Calculated properties

compound & space group & functional & calculated band gap [eV] & measured \\
\hline
TiGe3Si8N16 & Pm & DFT-HSE06 & 3.4 & - \\
GeSiO$_{4}$ & #5 & DFT-HSE06 & 6.2 & - \\
BaCdH4 & Pnma & G0W0 with spin-orbit coupling & 4.3 & - \\
moganite (SiO$_{2}$) & #15 & r²SCAN+rVV10 & 6.6 & SiO2 (phase not stated): band gap 9.0 eV (indirect) \\
In$_{2}$HfO$_{5}$ & #63 & DFT-HSE06 & 4.0 & - \\
Sr$_{2}$Pa$_{2}$O$_{7}$ & #227 & DFT-HSE06 & 2.9 & - \\
Hf$_{3}$Zr$_{3}$O$_{10}$Se$_{2}$ & #7 & DFT-HSE06 & 2.5 & - \\
Ag$_{2}$MoO$_{4}$ & #58 & DFT-HSE06 & 2.4 & Ag2MoO4 (Fd-3m): optical gap 3.38 eV (the highest of five samples, the lowest being 3.30 eV, at an unstated temperature, by diffuse reflectance, on a powder) \\